Computed values

Crystal; Symmetry; Case; Functional; Result; measured
Pb3Pt2; #194; -; DFT-r2SCAN; net magnetization 0.00 μ_B/atom; -
PtCa4O6; #12; -; DFT-r2SCAN; formation enthalpy -2.50 eV per atom; -
AlTlS2; #15; -; DFT-HSE06; net magnetization 0.00 μ_B/atom; -
MoNaKO4; #12; -; DFT-r2SCAN; mean atomic volume 16.3 Å³/atom; -
SnNi2Y2; #71; H_i; BEEF-vdW; "binding energy E_b of one inserted H atom 0.28 eV; effective volume of one added hydrogen atom 5.4 Å^3; change in total magnetization of the cell upon insertion of one H atom 0.00 μ_B"; -
chalcopyrite copper aluminum diselenide; #122; -; DFT-HSE06; mean atomic volume 21.9 Å³/atom; volume 21.54 Å³/atom (diffraction)
OV⁰ in 3C-SiC; -; -; ΔSCF r2SCAN with transition dipole from the orbitals; excited-state radiative lifetime 26.3 ns; -
InAs: the InAs(110) surface with 1 O and 1 Si added, structure 31df2a; -; -; PBEsol; total energy change from the initial state 0.58 eV; -
Sn4PtCs; #140; (001) facet; DFT-PBE; work function Φ 1.36 eV; -
HO–Si(NH)–O–Si–CCH dimer configuration under an applied strain of +1.5%; -; -; DFT-PBE; energy cost of strain and steric crowding 0.62 eV per dimer; -
CdPb2TeO6; #148; -; r2SCAN+rVV10; m_e* 1.10 m_0; -
AlO(OH); Pmn21; -; DFT-HSE06; computed smallest direct band-gap energy E_g,dir 7.86 eV; -
ZnPbTeO6; #149; -; r2SCAN+rVV10; mean atomic volume 11.8 Å³/atom; -
Si: silicon with 1 As, 1 F and 2 H added, and 2 Si removed, structure d2d184; -; -; PBEsol; total energy change from the initial state -1.45 eV; -
CdKPO4; #173; -; DFT-r2SCAN; computed band gap E_g 3.58 eV; -
Sn3Zr10Si3; #189; -; DFT-r2SCAN; mean atomic volume 21.1 Å³/atom; -
SrTl2XeS2; #166; -; DFT-HSE06; computed band gap E_g 2.79 eV; -
OsWSiB; #63; -; DFT-r2SCAN; "largest local moment 0.31 μ_B; magnetisation μ_0M 0.00 T; absolute value of the spin polarization at E_F 0.0 %; energy advantage of parallel spin alignment over the best alternative arrangement -5 meV per magnetic atom"; -
RuSb; Pnma; (011) surface; learned potential, on a structure that it relaxed and DFT didn't; "E_ads(H) from an ML potential on its own relaxed geometry without DFT relaxation -0.51 eV; E_ads(O) from an ML potential on its own relaxed geometry without DFT relaxation 0.99 eV; E_ads(H) − E_ads(O) from an MLIP (MLIP-relaxed structure, no DFT relaxation) -1.51 eV"; -
palladium metaarsenate; #162; -; r2SCAN+rVV10; net magnetization 0.00 μ_B/atom; -
PdBa; #225; (100) facet; r2SCAN+rVV10; work function Φ 3.04 eV; -
aluminum antimonate; #109; (100) facet; r2SCAN+rVV10; surface energy 1.62 J/m²; -
Li3CsO2; #12; -; DFT-r2SCAN; net magnetization 0.00 μ_B/atom; -
V3GeN; #63; (001) facet; learned potential, on a structure that it relaxed and DFT didn't; MLIP adsorption energy E_ads of N at the MLIP-relaxed geometry -1.90 eV; -